Simulation summary

r2SCAN meta-GGA run on MoSn2Se6 [C2/m] (remark: not the ground state) finished: net magnetic moment μ = 0.2 Bohr magnetons per atom
MACE-MPA-0 (machine-learned potential) run on Hg2Cd [I4/mmm] (remark: doubtful: it relaxed to a cell whose proportions differ from the given one's by over 8%) finished: cell volume per atom = 26 Å3/atom
r2SCAN meta-GGA run on SiSn [R3m] finished: calculated bandgap energy = 0.7 eV
PW91 run on ordered LiCl0.8Br0.2 [I4/mmm], P = 4 GPa finished: m_h* (harmonic average over directions) = 0.910 m_e
HSE06@PBE run on orthorhombic CaCl2 [Pnnm], +2.4% biaxial strain in the (010) plane, other dimensions held finished: calculated smallest valence-to-conduction band gap at the same k-point = 6.668 eV [lab value: unstrained CaCl2 (Pnnm): band gap 10.5 eV (single crystal, XPS and quantum yield)]
DFT (PBE) run on HfVS4, 2D sheet finished: unit-cell parameter a = 3.455 angstrom, b-axis lattice constant = 6.001 angstrom, average nearest-neighbor distance = 2.430 angstrom, vertical distance between the top and bottom atoms = 2.954 angstrom, distance from hafnium to the closest atom in its first coordination shell = 2.518 angstrom, longest Hf–neighbour distance in the first coordination sphere = 2.529 angstrom
PBE+D3(BJ) run on K4AgAuBi2 [C2/m], biaxial ε_∥ = -0.5%, (100) plane finished: m_h* (harmonic average over directions) = 1.382 m_e, E_strained − E_unstrained = 0.155 meV/atom, mean in-plane stress σ_∥ (positive = tensile) = -0.151 GPa
DFT (PBE) run on Fe3CoB4 [Pm], -3% strain applied along the [010] axis finished: cell volume per atom = 8 Å3/atom
DFT (PBEsol) run on C15b Laves phase MgCu4Sn, +2% [110] uniaxial strain, lateral dimensions fixed finished: density of states within about 0.2 eV of the Fermi energy = 0.154 states/eV per atom, E_strained − E_unstrained = 3.211 meV/atom, uniaxial tensile stress (negative in compression) = 3.839 GPa
PBE+D3(BJ) run on HfSSe [P3m1] finished: lowest zone-center optical phonon frequency (negative if imaginary) = 108.5 cm^-1, ⟨ε_∞⟩ = 11.02 [lab value: HfSSe (CdI2 type, P-3m1): electronic permittivity 9.8 (in the basal plane, 298 K, infrared reflectance)]
PBE+D3(BJ) run on BiVSe4 [P21/m], starting from the P21 structure (remark: doubtful) finished: conduction-band effective mass = 1.70 m_e
DFT (PBEsol) run on spinel Sc2MnSe4, -1.5% strain applied along the [001] axis finished: largest atomic spin magnetic moment = 4.047 μ_B, E_strained − E_unstrained = 0.625 meV/atom, uniaxial tensile stress (negative in compression) = -0.529 GPa [lab value: unstrained Sc2MnSe4 (Fd-3m): ordered moment 3.57 μB (for Mn, 1.25 K, neutron powder diffraction)]
revPBE run on MoTe2, sheet finished: E_vac − E_CBM = 3.8 eV
DFT-LDA run on ordered InP0.5As0.5 [Pmm2] (remark: doubtful: the gap is so narrow that the bands may be crossed or inverted) finished: calculated smallest valence-to-conduction band gap at the same k-point = 0.078 eV
DFT (PBEsol) run on Ti2Ni [Fd-3m], -1.2% strain applied along the [001] axis finished: mass per unit volume = 5.952 g/cm³, average nearest-neighbor distance = 2.497 angstrom, distance from titanium to the closest atom in its first coordination shell = 2.434 angstrom, longest Ti–neighbour distance in the first coordination sphere = 2.974 angstrom, mean transverse strain ε_trans = 0.440 %
DFT (PBEsol) run on PdRuCo8 [P2/m] finished: distance from palladium to the closest atom in its first coordination shell = 2.530 angstrom, longest Pd–neighbour distance in the first coordination sphere = 2.583 angstrom
DFT (PBEsol) run on ordered HfS0.5SeTe0.5, 2D sheet, biaxially strained in plane by -1.6% finished: average nearest-neighbor distance = 2.609 angstrom, vertical distance between the top and bottom atoms = 3.521 angstrom, distance from hafnium to the closest atom in its first coordination shell = 2.504 angstrom, longest Hf–neighbour distance in the first coordination sphere = 2.874 angstrom
DFT (PBE) run on BePbCTe [I212121] (remark: doubtful: it includes the strain energy of another functional's geometry) finished: enthalpy of formation = 0.6 eV/atom
DFT (PBEsol) run on Re3Fe3Ni2 [Amm2], in the Re3Fe3Pt2 lattice finished: density of states within about 0.2 eV of the Fermi energy = 1.133 states/eV per atom, spin polarization around the Fermi energy = 6.92 %, largest atomic spin magnetic moment = 2.021 μ_B
GFN1-xTB (tight binding) run on Mo3SnS8 [Imm2] finished: density of states within about 0.4 eV of the Fermi energy = 0.197 states/eV per atom
GFN1-xTB (tight binding) run on B2NAs [R3m] finished: cell volume per atom = 10 Å3/atom
DFT-LDA run on kesterite CZTS finished: cell volume per atom = 19 Å3/atom [lab value: volume 20.02 Å³/atom (293 K, diffraction)]
PET-OMat-S (machine-learned potential) run on Ru5Ni3 [Pmm2] finished: cell volume per atom = 13 Å3/atom
DFT (PBE) run on ordered Sn0.1Si0.4Ge0.5 [R3m], +2% biaxial (11-20) strain at constant perpendicular cell length finished: calculated bandgap energy = 0.0 eV
DFT (PBE) run on ordered Ge0.25Si0.75O2 [P3], biaxial ε_∥ = -1%, (0001) plane finished: calculated bandgap energy = 4.6 eV
DFT (PBE) run on ordered Ge0.5SiSn0.5C [Imm2] (remark: doubtful: it includes the strain energy of another functional's geometry) finished: enthalpy of formation = 0.4 eV/atom
DFT (PBE) run on MgZn5O6 [P-3m1], -2% strain applied along the [11-20] axis finished: m_h* (harmonic average over directions) = 1.060 m_e, E_strained − E_unstrained = 2.598 meV/atom, uniaxial tensile stress (negative in compression) = -4.077 GPa
PBE+D3(BJ) run on ordered Hf0.5Zr0.5Cl4 [P2], biaxial ε_∥ = -1.5%, (001) plane finished: calculated bandgap energy = 3.6 eV
r2SCAN meta-GGA run on MgAg2In [Fm-3m] finished: cell volume per atom = 19 Å3/atom
SevenNet-0 (machine-learned potential) run on ordered In0.625Al0.375P [R3m], R3m ordering, 25% unlike pairs finished: C44 = 25.34 GPa
DFT (PBE) run on GeZrO4 [Pban], in the HfZrO4 lattice (remark: doubtful) finished: m_h* (harmonic average over directions) = 1.389 m_e
PET-OMat-S (machine-learned potential) run on TaW3 [Fm-3m] finished: enthalpy of formation = -0.1 eV/atom